Relaxed structures from a DFT study of Pt on B's site in BN (F-43m)

They can include metastable forms and reference structures, such as a clean host or a free molecule. Learned potentials proposed many of the starting structures, and made any amorphous part.

A periodic cell (B63N64Pt, charge -2, net moment 1 μB), relaxed in HSE06 with forces of up to 0.12 eV/Å left:
128
Lattice="-7.2194 0 7.2194 0 7.2194 7.2194 -7.2194 7.2194 0" pbc="T T T"
N -2.707 2.706 2.707
N -4.513 4.512 2.707
N -6.317 6.317 2.726
N -8.122 8.12 2.725
B -3.61 3.609 3.611
B -5.417 5.418 3.615
B -7.219 7.219 3.612
B -9.021 9.02 3.615
N -4.513 2.705 4.514
N -6.315 4.512 4.516
N -2.706 4.513 4.514
N -8.123 6.315 4.517
N -4.511 6.316 4.516
N -9.927 8.122 4.516
N -6.315 8.123 4.517
N -8.124 9.926 4.516
B -5.419 3.607 5.423
B -7.22 5.412 5.416
B -3.605 5.42 5.424
B -9.027 7.217 5.416
B -5.411 7.22 5.416
B -10.834 9.018 5.423
B -7.218 9.026 5.415
B -9.019 10.831 5.423
N -6.321 2.716 6.321
N -8.123 4.515 6.316
N -4.512 4.513 6.318
N -9.924 6.315 6.316
N -6.317 6.317 6.318
N -2.711 6.322 6.322
N -11.727 8.116 6.322
N -8.122 8.121 6.318
N -4.514 8.123 6.316
N -9.927 9.925 6.318
N -6.315 9.922 6.316
N -8.117 11.722 6.321
B -7.221 3.606 7.222
B -9.027 5.412 7.22
B -5.412 5.413 7.223
B -10.835 7.216 7.222
B -7.219 7.219 7.221
B -3.603 7.221 7.223
B -9.027 9.025 7.223
B -5.411 9.026 7.22
B -10.829 10.828 7.23
B -7.217 10.831 7.222
B -12.618 9.043 7.259
B -9.04 12.614 7.259
N -8.12 2.721 8.119
N -9.926 4.514 8.122
N -6.316 4.515 8.123
N -11.722 6.319 8.118
N -8.121 6.317 8.12
N -4.514 6.315 8.123
N -9.924 8.122 8.123
N -6.317 8.12 8.12
N -2.717 8.119 8.118
N -8.123 9.922 8.123
N -4.512 9.924 8.122
N -11.702 9.955 8.126
N -9.956 11.701 8.126
N -6.318 11.716 8.119
N -13.352 8.316 8.347
N -8.307 13.34 8.348
B -9.02 3.61 9.018
B -10.83 5.419 9.018
B -7.219 5.412 9.027
B -9.027 7.22 9.027
B -5.412 7.218 9.027
B -10.825 9.027 9.034
B -7.22 9.025 9.027
B -3.608 9.018 9.018
B -12.631 10.833 9.034
B -9.027 10.823 9.035
B -5.418 10.827 9.019
B -10.833 12.63 9.034
B -12.618 7.244 9.051
B -14.417 9.045 9.052
B -7.241 12.612 9.053
B -9.04 14.413 9.051
N -8.124 4.513 9.924
N -9.927 6.316 9.923
N -6.315 6.315 9.921
N -8.124 8.123 9.921
N -4.512 8.122 9.923
N -9.928 9.927 9.925
N -6.315 9.925 9.924
N -11.73 11.73 9.925
N -11.698 8.121 9.96
N -13.537 9.962 9.962
N -8.121 11.695 9.962
N -9.96 13.536 9.96
B -9.019 5.42 10.829
B -10.831 7.228 10.828
B -7.219 7.219 10.83
B -12.628 9.03 10.835
B -9.031 9.032 10.823
B -5.42 9.017 10.829
B -14.431 10.826 10.828
B -10.829 10.828 10.83
B -7.227 10.831 10.828
B -12.627 12.625 10.823
B -9.03 12.627 10.835
B -10.826 14.429 10.828
N -8.12 6.319 11.713
N -9.967 8.123 11.689
N -6.319 8.119 11.713
N -11.731 9.926 11.728
N -8.122 9.969 11.687
N -13.536 11.688 11.687
N -9.927 11.731 11.729
N -11.691 13.534 11.689
B -9.047 7.261 12.603
B -10.834 9.033 12.629
B -7.258 9.052 12.602
B -12.625 10.823 12.628
B -9.033 10.834 12.628
B -14.4 12.605 12.602
B -10.824 12.624 12.629
B -12.611 14.397 12.603
N -8.349 8.36 13.3
N -13.309 13.298 13.3
N -9.967 9.967 13.534
N -11.691 11.69 13.534
Pt -7.219 7.218 14.408
B -9.038 9.042 14.404
B -10.829 10.828 14.427
B -12.62 12.615 14.404

A periodic cell (B63N64Pt, charge -3), relaxed in HSE06:
128
Lattice="-7.2194 0 7.2194 0 7.2194 7.2194 -7.2194 7.2194 0" pbc="T T T"
N -2.706 2.705 2.704
N -4.513 4.513 2.704
N -6.319 6.319 2.722
N -8.119 8.119 2.722
B -3.61 3.609 3.61
B -5.423 5.422 3.609
B -7.219 7.219 3.605
B -9.016 9.016 3.609
N -4.513 2.705 4.511
N -6.316 4.513 4.513
N -2.706 4.513 4.512
N -8.123 6.315 4.515
N -4.514 6.316 4.513
N -9.924 8.122 4.512
N -6.316 8.123 4.516
N -8.122 9.924 4.513
B -5.423 3.608 5.423
B -7.222 5.411 5.412
B -3.608 5.422 5.424
B -9.027 7.217 5.412
B -5.412 7.221 5.412
B -10.83 9.016 5.423
B -7.217 9.027 5.412
B -9.016 10.83 5.424
N -6.319 2.725 6.319
N -8.123 4.516 6.315
N -4.514 4.513 6.315
N -9.922 6.315 6.315
N -6.318 6.317 6.317
N -2.725 6.318 6.318
N -11.714 8.12 6.318
N -8.121 8.12 6.317
N -4.516 8.123 6.315
N -9.925 9.924 6.315
N -6.315 9.922 6.315
N -8.12 11.713 6.319
B -7.219 3.604 7.22
B -9.027 5.411 7.218
B -5.411 5.411 7.223
B -10.834 7.219 7.22
B -7.219 7.219 7.22
B -3.605 7.218 7.22
B -9.027 9.027 7.222
B -5.412 9.026 7.218
B -10.829 10.828 7.231
B -7.22 10.833 7.22
B -12.626 9.032 7.253
B -9.032 12.625 7.253
N -8.118 2.723 8.118
N -9.925 4.513 8.121
N -6.315 4.516 8.123
N -11.715 6.32 8.118
N -8.121 6.317 8.12
N -4.517 6.315 8.123
N -9.922 8.123 8.123
N -6.318 8.12 8.12
N -2.723 8.118 8.118
N -8.123 9.921 8.123
N -4.514 9.924 8.121
N -11.694 9.964 8.122
N -9.964 11.693 8.122
N -6.32 11.715 8.118
N -13.314 8.345 8.351
N -8.344 13.312 8.35
B -9.016 3.609 9.017
B -10.83 5.422 9.017
B -7.217 5.411 9.028
B -9.027 7.221 9.028
B -5.411 7.216 9.028
B -12.626 7.251 9.035
B -14.407 9.031 9.034
B -10.827 9.03 9.033
B -7.222 9.027 9.028
B -3.609 9.015 9.017
B -12.627 10.83 9.033
B -9.031 10.827 9.033
B -5.423 10.829 9.017
B -10.83 12.626 9.033
B -7.251 12.626 9.034
B -9.032 14.406 9.034
N -8.122 4.513 9.923
N -9.925 6.316 9.924
N -6.315 6.315 9.921
N -8.123 8.123 9.921
N -4.513 8.122 9.924
N -9.927 9.927 9.927
N -6.316 9.924 9.924
N -11.731 11.73 9.927
N -11.692 8.122 9.965
N -13.535 9.965 9.965
N -8.123 11.692 9.965
N -9.965 13.535 9.965
B -9.016 5.422 10.83
B -10.829 7.232 10.83
B -7.219 7.219 10.834
B -12.626 9.031 10.832
B -9.031 9.031 10.829
B -5.423 9.015 10.83
B -14.425 10.828 10.83
B -10.829 10.829 10.831
B -7.233 10.829 10.83
B -12.627 12.626 10.829
B -9.031 12.626 10.832
B -10.829 14.425 10.83
N -8.119 6.319 11.712
N -9.965 8.121 11.692
N -6.319 8.119 11.712
N -11.73 9.927 11.73
N -8.122 9.965 11.691
N -13.536 11.692 11.692
N -9.927 11.73 11.73
N -11.693 13.535 11.692
B -9.032 7.25 12.628
B -10.83 9.031 12.629
B -7.25 9.031 12.629
B -12.626 10.827 12.628
B -9.032 10.829 12.628
B -14.408 12.626 12.629
B -10.828 12.626 12.628
B -12.627 14.407 12.629
N -8.355 8.355 13.309
N -13.304 13.301 13.31
N -9.967 9.967 13.535
N -11.691 11.691 13.535
Pt -7.219 7.218 14.419
B -9.031 9.031 14.409
B -10.829 10.829 14.424
B -12.627 12.627 14.409

A periodic cell (B63N64Pt, charge +1), relaxed in HSE06 with forces of up to 0.24 eV/Å left:
128
Lattice="-7.2194 0 7.2194 0 7.2194 7.2194 -7.2194 7.2194 0" pbc="T T T"
B -1.909 1.91 0.008
B -3.61 3.609 0.011
B -5.311 5.308 0.008
B -1.837 0.011 1.826
B -3.624 1.809 1.824
B -0.012 1.839 1.827
B -5.409 3.593 1.824
B -1.81 3.625 1.824
B -3.595 5.409 1.824
B -5.382 7.207 1.826
N -2.711 2.711 2.719
N -4.508 4.508 2.719
N -6.317 6.316 2.7
N -8.122 8.122 2.7
B -5.414 1.804 3.633
B -1.807 1.807 3.615
B -7.22 3.621 3.603
B -3.61 3.609 3.622
B -9.021 5.417 3.608
B -5.412 5.411 3.615
B -1.805 5.414 3.633
B -10.817 7.219 3.603
B -7.219 7.219 3.608
B -3.622 7.219 3.603
B -5.418 9.021 3.608
B -7.219 10.816 3.603
N -4.514 2.705 4.525
N -6.319 4.516 4.512
N -2.705 4.513 4.525
N -8.12 6.318 4.507
N -4.516 6.318 4.512
N -9.922 8.12 4.512
N -6.318 8.119 4.507
N -8.12 9.921 4.511
B -7.276 1.9 5.385
B -9.043 3.637 5.412
B -5.416 3.619 5.416
B -10.802 5.395 5.413
B -7.22 5.419 5.416
B -3.619 5.416 5.416
B -12.541 7.161 5.387
B -9.019 7.218 5.417
B -5.419 7.22 5.417
B -1.897 7.276 5.387
B -10.82 9.022 5.416
B -7.218 9.018 5.417
B -3.637 9.043 5.412
B -9.023 10.818 5.416
B -5.396 10.801 5.412
B -7.162 12.538 5.386
N -6.331 2.721 6.322
N -8.126 4.52 6.317
N -4.516 4.516 6.317
N -9.919 6.312 6.317
N -6.319 6.319 6.318
N -2.72 6.331 6.323
N -11.719 8.107 6.322
N -8.119 8.119 6.318
N -4.52 8.125 6.317
N -9.923 9.922 6.317
N -6.312 9.918 6.317
N -8.108 11.716 6.322
B -5.377 1.843 7.217
B -7.231 3.628 7.23
B -3.61 3.609 7.211
B -9.022 5.417 7.23
B -5.42 5.42 7.223
B -1.842 5.375 7.217
B -10.812 7.207 7.23
B -7.219 7.219 7.226
B -3.627 7.23 7.23
B -9.019 9.018 7.223
B -5.417 9.021 7.23
B -7.208 10.809 7.23
N -8.136 2.732 8.129
N -9.923 4.516 8.136
N -6.321 4.519 8.126
N -11.709 6.302 8.128
N -8.12 6.318 8.13
N -4.519 6.32 8.126
N -9.92 8.117 8.126
N -6.319 8.119 8.13
N -2.73 8.136 8.128
N -11.716 9.941 8.118
N -8.118 9.919 8.126
N -4.516 9.922 8.136
N -9.941 11.716 8.118
N -6.302 11.706 8.129
N -13.432 8.229 8.224
N -8.226 13.428 8.224
B -5.416 3.618 9.021
B -7.222 5.42 9.035
B -3.618 5.416 9.021
B -9.019 7.216 9.035
B -5.42 7.221 9.035
B -10.82 9.022 9.021
B -7.216 9.018 9.035
B -9.022 10.82 9.022
B -7.207 12.598 9.046
N -8.122 4.521 9.943
N -9.918 6.317 9.943
N -6.318 6.317 9.939
N -11.724 8.12 9.927
N -8.121 8.12 9.939
N -4.521 8.121 9.943
N -13.538 9.934 9.927
N -9.929 9.929 9.915
N -6.317 9.917 9.944
N -11.729 11.728 9.915
N -8.12 11.723 9.927
N -9.934 13.537 9.927
B -7.219 7.219 10.848
B -9.035 9.036 10.812
B -10.829 10.829 10.82
B -12.623 12.621 10.812
N -9.971 8.139 11.695
N -11.736 9.921 11.716
N -8.138 9.972 11.693
N -13.52 11.685 11.693
N -9.922 11.736 11.716
N -11.687 13.518 11.695
N -8.103 6.334 11.778
N -6.336 8.103 11.778
N -8.409 8.414 13.408
N -13.25 13.244 13.409
N -9.988 9.988 13.535
N -11.67 11.669 13.535
Pt -7.218 7.217 14.185

A periodic cell (B63N64Pt, charge +3), relaxed in DD-RSH-CAM:
128
Lattice="-7.2194 0 7.2194 0 7.2194 7.2194 -7.2194 7.2194 0" pbc="T T T"
B -1.877 1.873 0.012
B -3.612 3.609 0.009
B -5.347 5.345 0.012
Pt -7.221 7.219 0.041
B -3.625 1.816 1.815
B -5.406 3.597 1.815
B -1.818 3.621 1.815
B -3.6 5.403 1.815
B -1.885 0.019 1.875
B -0.018 1.882 1.876
B -7.206 5.337 1.876
B -5.34 7.2 1.875
N -2.711 2.708 2.705
N -4.514 4.511 2.705
N -6.322 6.319 2.705
N -8.121 8.119 2.705
B -3.615 0.015 3.612
B -5.407 1.816 3.597
B -1.819 1.817 3.621
B -7.209 3.607 3.613
B -3.612 3.609 3.608
B -0.016 3.612 3.613
B -9.029 5.411 3.633
B -5.405 5.402 3.621
B -1.818 5.404 3.597
B -7.222 7.219 3.627
B -3.609 7.204 3.613
B -5.415 9.027 3.633
N -4.513 2.709 4.507
N -6.317 4.512 4.51
N -2.712 4.51 4.507
N -8.124 6.317 4.511
N -4.515 6.314 4.51
N -9.928 8.125 4.51
N -6.32 8.121 4.511
N -8.127 9.926 4.51
B -5.353 0.024 5.346
B -7.201 1.869 5.345
B -0.023 5.351 5.345
B -1.871 7.195 5.346
B -3.6 1.817 5.402
B -9.028 3.627 5.416
B -5.406 3.622 5.402
B -1.818 3.598 5.402
B -10.814 5.412 5.416
B -7.218 5.418 5.418
B -3.625 5.403 5.402
B -9.023 7.222 5.419
B -5.421 7.215 5.419
B -7.226 9.02 5.419
B -3.63 9.026 5.416
B -5.415 10.812 5.417
N -6.319 2.711 6.314
N -8.123 4.513 6.315
N -4.515 4.512 6.311
N -9.928 6.318 6.316
N -6.32 6.316 6.315
N -2.714 6.316 6.314
N -11.729 8.123 6.313
N -8.125 8.121 6.315
N -4.517 8.12 6.316
N -9.929 9.926 6.311
N -6.321 9.925 6.316
N -8.124 11.728 6.314
B -5.346 1.875 7.19
B -7.221 3.628 7.218
B -3.612 3.61 7.199
B -1.879 5.344 7.19
B -9.022 5.418 7.223
B -5.421 5.418 7.216
B -10.813 7.22 7.219
B -7.222 7.219 7.22
B -3.632 7.218 7.219
B -9.023 9.02 7.217
B -5.421 9.02 7.223
B -7.223 10.81 7.219
N -8.122 2.709 8.117
N -9.928 4.512 8.121
N -6.32 4.514 8.119
N -11.73 6.318 8.118
N -8.125 6.317 8.119
N -4.517 6.316 8.12
N -9.928 8.122 8.12
N -6.32 8.122 8.12
N -2.713 8.12 8.117
N -8.124 9.925 8.12
N -4.515 9.927 8.121
N -11.71 9.95 8.132
N -9.953 11.708 8.133
N -6.322 11.729 8.117
N -13.361 8.296 8.283
N -8.302 13.361 8.284
B -5.417 3.632 9.029
B -7.226 5.419 9.02
B -3.636 5.413 9.03
B -9.022 7.216 9.021
B -5.421 7.223 9.021
B -10.808 9.025 9.029
B -7.218 9.02 9.021
B -9.028 10.806 9.03
N -8.127 4.512 9.924
N -9.929 6.314 9.924
N -6.32 6.317 9.923
N -8.123 8.121 9.923
N -4.515 8.124 9.924
N -9.927 9.925 9.927
N -6.317 9.927 9.925
N -11.737 11.733 9.928
N -11.708 8.129 9.95
N -13.533 9.952 9.95
N -8.131 11.706 9.95
N -9.955 13.529 9.95
B -5.417 5.414 10.813
B -7.222 7.219 10.809
B -9.027 9.025 10.812
B -10.831 10.829 10.832
N -8.125 6.316 11.724
N -9.947 8.128 11.712
N -6.319 8.123 11.724
N -11.734 9.927 11.733
N -8.13 9.944 11.713
N -13.534 11.714 11.712
N -9.929 11.731 11.734
N -11.716 13.53 11.712
N -8.271 8.266 13.379
N -13.391 13.392 13.379
N -9.948 9.945 13.533
N -11.714 11.712 13.533

A periodic cell (B63N64Pt, charge +2, net moment 1 μB), relaxed in DD-RSH-CAM with forces of up to 0.15 eV/Å left:
128
Lattice="-7.2194 0 7.2194 0 7.2194 7.2194 -7.2194 7.2194 0" pbc="T T T"
B -1.888 1.886 0.006
B -3.612 3.61 0.007
B -5.337 5.333 0.006
B -3.625 1.813 1.818
B -5.409 3.596 1.818
B -1.815 3.623 1.818
B -3.6 5.406 1.818
B -1.864 0.014 1.856
B -0.015 1.864 1.857
B -7.209 5.355 1.857
B -5.36 7.205 1.857
N -2.712 2.709 2.71
N -4.512 4.51 2.711
N -6.32 6.317 2.705
N -8.123 8.121 2.705
B -3.609 0.007 3.608
B -5.412 1.81 3.612
B -1.815 1.812 3.619
B -7.216 3.613 3.608
B -3.612 3.609 3.614
B -0.009 3.606 3.608
B -9.027 5.414 3.622
B -5.409 5.407 3.619
B -1.812 5.409 3.612
B -7.222 7.219 3.619
B -3.615 7.212 3.608
B -5.417 9.025 3.622
N -4.515 2.707 4.514
N -6.319 4.513 4.511
N -2.71 4.512 4.514
N -8.124 6.317 4.51
N -4.516 6.316 4.511
N -9.928 8.122 4.511
N -6.32 8.121 4.51
N -8.125 9.925 4.511
B -3.603 1.81 5.408
B -7.236 1.879 5.36
B -9.036 3.631 5.413
B -5.412 3.62 5.408
B -1.813 3.599 5.408
B -10.811 5.406 5.414
B -7.22 5.418 5.418
B -3.622 5.409 5.408
B -12.565 7.207 5.361
B -9.023 7.221 5.418
B -5.421 7.218 5.418
B -1.879 7.231 5.361
B -7.224 9.02 5.418
B -3.633 9.033 5.414
B -5.409 10.807 5.413
B -7.209 12.56 5.361
N -6.325 2.713 6.318
N -8.125 4.516 6.316
N -4.516 4.513 6.313
N -9.925 6.316 6.316
N -6.32 6.318 6.316
N -2.715 6.323 6.318
N -11.729 8.116 6.318
N -8.124 8.12 6.316
N -4.518 8.123 6.316
N -9.928 9.925 6.314
N -6.318 9.922 6.316
N -8.119 11.724 6.317
B -5.36 1.863 7.205
B -7.226 3.627 7.224
B -3.612 3.61 7.206
B -9.024 5.417 7.226
B -5.421 5.419 7.219
B -1.864 5.356 7.205
B -10.815 7.215 7.224
B -7.222 7.219 7.222
B -3.629 7.224 7.223
B -9.023 9.02 7.219
B -5.42 9.021 7.226
B -7.217 10.811 7.224
N -8.13 2.719 8.122
N -9.928 4.514 8.127
N -6.321 4.516 8.122
N -11.723 6.311 8.122
N -8.124 6.317 8.123
N -4.518 6.318 8.122
N -9.926 8.12 8.122
N -6.32 8.121 8.123
N -2.72 8.127 8.122
N -11.713 9.948 8.126
N -8.123 9.922 8.122
N -4.516 9.925 8.127
N -9.949 11.711 8.125
N -6.314 11.719 8.122
N -13.391 8.271 8.266
N -8.271 13.387 8.265
B -5.417 3.627 9.027
B -7.225 5.419 9.027
B -3.628 5.414 9.026
B -9.022 7.216 9.027
B -5.421 7.222 9.027
B -10.815 9.024 9.026
B -7.218 9.019 9.026
B -9.026 10.812 9.026
N -8.126 4.516 9.932
N -9.926 6.315 9.931
N -6.32 6.318 9.929
N -11.716 8.124 9.941
N -8.124 8.121 9.929
N -4.518 8.123 9.932
N -13.537 9.945 9.941
N -9.929 9.927 9.921
N -6.318 9.923 9.932
N -11.734 11.731 9.922
N -8.126 11.713 9.941
N -9.947 13.534 9.941
B -5.412 5.409 10.812
B -7.222 7.219 10.826
B -9.032 9.03 10.812
B -10.832 10.829 10.827
N -8.117 6.324 11.745
N -9.959 8.131 11.703
N -6.327 8.115 11.745
N -11.736 9.924 11.726
N -8.134 9.958 11.702
N -13.53 11.7 11.703
N -9.927 11.734 11.726
N -11.704 13.526 11.703
N -8.339 8.339 13.384
N -13.326 13.32 13.386
N -9.966 9.964 13.534
N -11.697 11.694 13.535
Pt -7.224 7.218 14.368

A periodic cell (B63N64Pt, charge +1, net moment 2 μB), relaxed in DD-RSH-CAM:
128
Lattice="-7.2194 0 7.2194 0 7.2194 7.2194 -7.2194 7.2194 0" pbc="T T T"
B -3.61 3.609 0.003
Pt -7.219 7.219 0.028
B -3.62 1.807 1.812
B -5.412 3.599 1.812
B -1.808 3.619 1.812
B -3.599 5.411 1.812
N -2.707 2.707 2.705
N -4.512 4.511 2.705
N -6.324 6.323 2.691
N -8.115 8.115 2.691
B -3.611 -0.001 3.612
B -5.413 1.806 3.613
B -1.807 1.806 3.608
B -7.22 3.608 3.612
B -3.61 3.609 3.61
B -9.029 5.409 3.623
B -5.412 5.412 3.607
B -1.806 5.413 3.613
B -7.219 7.219 3.608
B -3.608 7.219 3.612
B -5.409 9.029 3.623
B -7.219 10.83 3.612
N -4.511 2.707 4.51
N -6.317 4.515 4.505
N -2.708 4.511 4.51
N -8.121 6.317 4.506
N -4.516 6.317 4.506
N -9.923 8.121 4.505
N -6.317 8.121 4.506
N -8.121 9.922 4.505
B -3.599 1.807 5.407
B -7.236 1.861 5.377
B -9.031 3.625 5.414
B -5.412 3.62 5.407
B -1.808 3.599 5.407
B -10.813 5.407 5.414
B -7.218 5.418 5.413
B -3.62 5.411 5.407
B -12.577 7.203 5.377
B -9.02 7.22 5.413
B -5.418 7.218 5.413
B -1.861 7.234 5.377
B -7.22 9.02 5.413
B -3.626 9.031 5.414
B -5.408 10.813 5.414
B -7.202 12.576 5.377
N -6.316 2.719 6.315
N -8.122 4.516 6.314
N -4.514 4.514 6.31
N -9.922 6.316 6.314
N -6.318 6.318 6.314
N -2.72 6.316 6.315
N -11.719 8.122 6.315
N -8.12 8.12 6.314
N -4.517 8.121 6.314
N -9.924 9.924 6.31
N -6.317 9.921 6.314
N -8.122 11.719 6.315
B -5.344 1.875 7.215
B -7.219 3.624 7.219
B -3.61 3.609 7.212
B -1.875 5.343 7.215
B -9.021 5.417 7.223
B -5.418 5.417 7.217
B -10.814 7.219 7.219
B -7.219 7.219 7.22
B -3.624 7.218 7.219
B -9.021 9.021 7.217
B -5.418 9.021 7.223
B -7.22 10.814 7.219
N -8.121 2.719 8.119
N -9.924 4.514 8.124
N -6.316 4.517 8.122
N -11.719 6.317 8.12
N -8.12 6.317 8.122
N -4.517 6.315 8.122
N -9.921 8.122 8.122
N -6.318 8.12 8.122
N -2.72 8.12 8.12
N -8.123 9.921 8.122
N -4.514 9.924 8.124
N -11.695 9.962 8.121
N -9.963 11.695 8.121
N -6.318 11.718 8.119
N -13.327 8.329 8.269
N -8.331 13.327 8.27
B -5.407 3.627 9.028
B -7.22 5.418 9.027
B -3.628 5.407 9.028
B -9.02 7.218 9.027
B -5.418 7.22 9.027
B -10.811 9.031 9.027
B -7.218 9.02 9.027
B -9.031 10.81 9.028
B -7.201 1.868 9.066
B -12.571 7.235 9.066
B -1.868 7.202 9.066
B -7.237 12.57 9.066
N -8.121 4.515 9.93
N -9.923 6.317 9.93
N -6.317 6.317 9.929
N -8.121 8.121 9.929
N -4.516 8.121 9.93
N -9.926 9.925 9.927
N -6.317 9.922 9.93
N -11.732 11.732 9.927
N -11.702 8.128 9.95
N -13.53 9.955 9.95
N -8.128 11.701 9.95
N -9.956 13.529 9.951
B -5.41 5.41 10.819
B -7.219 7.219 10.832
B -9.028 9.028 10.819
B -10.829 10.828 10.83
N -8.116 6.322 11.744
N -9.952 8.128 11.708
N -6.323 8.115 11.744
N -11.731 9.926 11.73
N -8.128 9.951 11.709
N -13.53 11.705 11.708
N -9.927 11.731 11.73
N -11.706 13.529 11.708
N -8.317 8.316 13.393
N -13.341 13.342 13.393
N -9.96 9.96 13.536
N -11.698 11.697 13.536
B -9.091 9.09 14.435
B -12.567 12.567 14.435

A periodic cell (B63N64Pt, net moment 3 μB), relaxed in DD-RSH-CAM:
128
Lattice="-7.2194 0 7.2194 0 7.2194 7.2194 -7.2194 7.2194 0" pbc="T T T"
Pt -7.218 7.219 0.005
B -3.612 1.805 1.807
B -5.413 3.607 1.807
N -2.706 2.707 2.706
N -4.511 4.512 2.706
N -6.319 6.32 2.712
N -8.117 8.119 2.712
B -5.413 1.805 3.609
B -7.221 3.61 3.612
B -3.608 3.61 3.611
B -9.028 5.409 3.624
B -5.413 5.414 3.614
B -10.828 7.217 3.612
B -7.218 7.219 3.615
B -9.024 9.025 3.614
B -5.408 9.03 3.624
N -4.511 2.707 4.512
N -6.315 4.513 4.512
N -2.706 4.513 4.512
N -8.121 6.316 4.514
N -4.512 6.316 4.512
N -9.924 8.123 4.513
N -6.315 8.123 4.514
N -8.122 9.926 4.512
B -9.029 3.622 5.411
B -5.413 3.613 5.415
B -10.816 5.409 5.411
B -7.217 5.415 5.417
B -3.611 5.414 5.415
B -9.023 7.22 5.417
B -5.414 7.218 5.417
B -10.825 9.025 5.415
B -7.219 9.024 5.417
B -3.621 9.03 5.412
B -9.023 10.826 5.415
B -5.408 10.817 5.411
N -6.319 2.713 6.319
N -8.121 4.515 6.316
N -4.512 4.513 6.315
N -9.923 6.316 6.316
N -6.316 6.317 6.317
N -2.712 6.32 6.319
N -11.724 8.119 6.319
N -8.12 8.121 6.317
N -4.514 8.123 6.316
N -9.925 9.926 6.315
N -6.315 9.924 6.316
N -8.118 11.726 6.319
B -10.828 3.61 7.218
B -7.218 3.614 7.221
B -9.023 5.415 7.222
B -5.414 5.415 7.22
B -10.823 7.22 7.221
B -7.218 7.22 7.221
B -3.613 7.219 7.221
B -9.023 9.024 7.22
B -5.414 9.024 7.222
B -12.586 9.071 7.242
B -10.828 10.829 7.222
B -7.219 10.825 7.221
B -9.07 12.587 7.242
N -8.118 2.713 8.118
N -9.925 4.513 8.122
N -6.315 4.515 8.122
N -11.724 6.32 8.118
N -8.12 6.318 8.121
N -4.514 6.316 8.122
N -9.923 8.123 8.122
N -6.316 8.121 8.121
N -2.712 8.119 8.118
N -8.121 9.924 8.122
N -4.512 9.926 8.123
N -11.698 9.959 8.125
N -9.958 11.699 8.125
N -6.319 11.725 8.118
N -13.337 8.32 8.32
N -8.32 13.337 8.321
B -9.023 3.613 9.026
B -5.408 3.623 9.032
B -10.825 5.414 9.026
B -7.219 5.415 9.025
B -3.622 5.41 9.032
B -9.022 7.219 9.025
B -5.414 7.22 9.025
B -10.815 9.03 9.032
B -7.217 9.024 9.025
B -9.028 10.816 9.032
B -12.585 7.242 9.073
B -14.414 9.072 9.073
B -7.242 12.586 9.073
B -9.071 14.416 9.073
N -8.122 4.513 9.926
N -9.924 6.316 9.926
N -6.315 6.316 9.924
N -8.121 8.123 9.924
N -4.512 8.123 9.926
N -9.925 9.927 9.927
N -6.315 9.925 9.926
N -11.73 11.732 9.927
N -11.697 8.124 9.959
N -13.533 9.96 9.959
N -8.123 11.698 9.959
N -9.959 13.534 9.959
B -9.023 5.415 10.828
B -10.828 7.222 10.831
B -7.218 7.219 10.826
B -9.028 9.03 10.819
B -14.435 10.829 10.831
B -10.828 10.829 10.831
B -12.627 12.629 10.819
N -8.118 6.32 11.726
N -9.957 8.125 11.7
N -6.319 8.119 11.726
N -11.73 9.927 11.731
N -8.123 9.958 11.7
N -13.532 11.7 11.7
N -9.926 11.731 11.731
N -11.699 13.533 11.7
B -9.069 7.244 12.589
B -7.243 9.071 12.589
B -14.412 12.587 12.589
B -12.586 14.414 12.589
N -8.316 8.317 13.342
N -13.34 13.341 13.341
N -9.958 9.959 13.534
N -11.698 11.699 13.534
B -9.071 9.072 14.414
B -12.585 12.586 14.414
